## Rh2O3(II)-type Ga₂O₃
HSE06@PBE results
calculated energy gap: 4.14 eV
experimental value: Ga2O3 (C2/m): optical gap = 4.92 eV (the energy of the lowest exciton, at an unstated temperature, by spectroscopic ellipsometry, on a single crystal)

## RuMoN2 in P-3m1
PBEsol results
remark: without LO-TO splitting
highest phonon wavenumber at q = 0 (without LO–TO splitting): 546 cm^-1

## orthorhombic CuO₂Sr
TPSS results
N(E) within ~0.2 eV of EF: 0.177 states/eV per atom

## PbGe3S2Se2 in Imm2
GLLB-SC results
calculated energy gap: 0.71 eV

## Sn6O in P-31m
LDA (VWN) results
N(E) within ~0.2 eV of EF: 0.546 states/eV per atom

## MoS₈W₃ in P6̄m2, +2.4% [0001] uniaxial strain
GFN1-xTB (tight binding) results
E(ε) − E(0): 2.217 meV/atom
uniaxial stress (+ tensile, − compressive): 1.595 GPa

## NiO, sheet, on the lattice of SnO
PBEsol results
N(E) within ~0.4 eV of EF: 1.152 states/eV per atom
spin polarisation near the Fermi level: -29.97 %
highest Γ-point phonon frequency of the simulation cell: 560.9 cm^-1
highest spin moment of any atom: 0.565 μB

## Bi₂PbSn in R3m
PBE+D3(BJ) results
N(E) within ~0.2 eV of EF: 0.342 states/eV per atom
average vF: 3.462 10⁵ m/s

## La3RuAl2O9 in P4/mmm
PET-OMat-S (machine-learned potential) results
average volume per atom: 11.6 A^3/atom

## As₂Si₄Ta₃ in C222
PBEsol results
average volume per atom: 14.9 A^3/atom

## AlBaHSi in P3m1, biaxially strained by -0.5% in the (0001) plane
PET-MAD-S 1.6 (machine-learned potential) results
E(ε) − E(0): 0.422 meV/atom
average of the two in-plane principal stresses (tension taken as positive): -0.640 GPa

## Fe₂Ni in C2/m, biaxially strained by -1% in the (001) plane
PBEsol results
N(E) within ~0.2 eV of EF: 0.969 states/eV per atom
spin polarisation near the Fermi level: -5.76 %
highest spin moment of any atom: 2.388 μB
E(ε) − E(0): 1.723 meV/atom
average of the two in-plane principal stresses (tension taken as positive): -2.519 GPa

## PtSe₈SnZr₂, 2D sheet, εxx = +1.6%, other strain components zero, x ∥ shortest lattice vector
PBE results
calculated energy gap: 0.40 eV

## GeSi in Pmm2
GFN1-xTB (tight binding) results
modulus of rigidity (Hill average): 37.94 GPa
polycrystalline Young's modulus (Hill): 97.62 GPa

## CrFeSi₂ in P2₁
PBE results
magnetization M: 0.32 μB/atom

## O₉Pb₃SnTi₂ in P4/mmm
AM05 results
calculated minimum vertical band gap: 1.740 eV